Computed values

Calculations on GaAlAs2 [Pmc21] with DFT-r2SCAN (remark: without LO-TO splitting) yield a highest phonon wavenumber at q = 0 (without LO–TO splitting) of 366 cm⁻¹. Calculations on HfW4Se10 [P-3m1] with rVV10 (remark: without LO-TO splitting) yield a highest phonon wavenumber at q = 0 (without LO–TO splitting) of 248 cm⁻¹. Calculations on Zn3CdSn8 [Pm-3m] with DFT-r2SCAN (remark: doubtful: differences from other cells or methods may come from unequal k-meshes, smearings or other settings; without LO-TO splitting) yield a highest phonon wavenumber at q = 0 (without LO–TO splitting) of 142 cm⁻¹. Calculations on LaCu2Au [P4/mmm] (with the lattice vectors of LaPd2Au) with PET-OMAD-S (machine-learned potential) (remark: without LO-TO splitting) yield a highest phonon wavenumber at q = 0 (without LO–TO splitting) of 136 cm⁻¹. Calculations on WRh7 [Fm-3m] with DFT-PBEsol (remark: without LO-TO splitting) yield a highest phonon wavenumber at q = 0 (without LO–TO splitting) of 250 cm⁻¹. Calculations on BaCa4Cd [P4/mmm] (-1.5% biaxial strain in the (001) plane) with PET-OMAD-S (machine-learned potential) (remark: without LO-TO splitting) yield a highest phonon wavenumber at q = 0 (without LO–TO splitting) of 158 cm⁻¹. With DFT-r2SCAN, we obtain for CN [Pnnm] (remark: without LO-TO splitting) a highest phonon wavenumber at q = 0 (without LO–TO splitting) of 1351 cm⁻¹. When CN (Pbca) is measured, the highest zone-centre phonon is 2340 cm⁻¹ (20 K, Raman spectroscopy). With HSE06+D3, we obtain for Ga2TeSe [P-6m2] (+1.2% uniaxial strain parallel to [11-20]) (remark: without LO-TO splitting) a highest phonon wavenumber at q = 0 (without LO–TO splitting) of 298 cm⁻¹. Calculations on AgZn2AlTe4 [I-42m] with DFT-PBEsol (remark: without LO-TO splitting) yield a highest phonon wavenumber at q = 0 (without LO–TO splitting) of 309 cm⁻¹. With DFT-r2SCAN, we obtain for KZrF5 [Immm] (-1% biaxial strain parallel to (001)) (remark: without LO-TO splitting) a highest phonon wavenumber at q = 0 (without LO–TO splitting) of 599 cm⁻¹. With DFT-PBEsol, we obtain for Cs2MgH4 [I4/mmm] (-0.8% uniaxial strain along [100]) (remark: doubtful: the cell may not be fully relaxed; without LO-TO splitting) a highest phonon wavenumber at q = 0 (without LO–TO splitting) of 1026 cm⁻¹. Calculations on Li2CdGeBr6 [R3] with optB88-vdW (remark: without LO-TO splitting) yield a highest phonon wavenumber at q = 0 (without LO–TO splitting) of 258 cm⁻¹. With DFT-PBEsol, we obtain for CsSrH2F [P4/mmm] (+3% biaxial strain in the (001) plane) (remark: without LO-TO splitting) a highest phonon wavenumber at q = 0 (without LO–TO splitting) of 925 cm⁻¹. With DFT-HSE06, we obtain for Ag3Sb [Pmmn] (remark: without LO-TO splitting) a highest phonon wavenumber at q = 0 (without LO–TO splitting) of 133 cm⁻¹. With DFT-r2SCAN, we obtain for Be2Sn2P3Sb [C2] (remark: without LO-TO splitting) a highest phonon wavenumber at q = 0 (without LO–TO splitting) of 550 cm⁻¹. With MACE-MPA-0 (machine-learned potential), we obtain for Zn2ScAl3O8 [R-3m] (with the lattice vectors of Zn2ScGa3O8) (remark: without LO-TO splitting) a highest phonon wavenumber at q = 0 (without LO–TO splitting) of 627 cm⁻¹. With DFT-PBEsol, we obtain for TaPd2 [Immm] (+3.6% biaxial strain parallel to (001)) (remark: without LO-TO splitting) a highest phonon wavenumber at q = 0 (without LO–TO splitting) of 209 cm⁻¹. Calculations on NiPdZn2As2 [P-4m2] (-1.5% uniaxial strain along [100]) with DFT-PBEsol (remark: without LO-TO splitting) yield a highest phonon wavenumber at q = 0 (without LO–TO splitting) of 240 cm⁻¹. Calculations on VMo7 [P4/mmm] with SevenNet-0 (machine-learned potential) (remark: without LO-TO splitting) yield a highest phonon wavenumber at q = 0 (without LO–TO splitting) of 201 cm⁻¹. With DFT-r2SCAN, we obtain for Cs2SiF6 [Fm-3m] (remark: without LO-TO splitting) a highest phonon wavenumber at q = 0 (without LO–TO splitting) of 726 cm⁻¹. As measured, Cs2SiF6 (Fm-3m) has a highest zone-centre phonon of 723 cm⁻¹ (powder, infrared absorption in Nujol mull). Calculations on silver lanthanum double molybdate [I-4] (external pressure of 10 GPa) with DFT-PBEsol (remark: without LO-TO splitting) yield a highest phonon wavenumber at q = 0 (without LO–TO splitting) of 882 cm⁻¹. Calculations on Ba2SrPbPt2O6 [Cm] (-1.6% biaxial strain in the (010) plane) with DFT-HSE06 (remark: without LO-TO splitting) yield a highest phonon wavenumber at q = 0 (without LO–TO splitting) of 585 cm⁻¹. Calculations on dolomite-type SrMgC2O6 with DFT-PBEsol (remark: without LO-TO splitting) yield a highest phonon wavenumber at q = 0 (without LO–TO splitting) of 1441 cm⁻¹. Calculations on K4CdP2 [R-3m] with DFT-r2SCAN (remark: without LO-TO splitting) yield a highest phonon wavenumber at q = 0 (without LO–TO splitting) of 344 cm⁻¹. Experiment gives it a highest zone-centre phonon of 355 cm⁻¹ (powder, far-infrared absorption).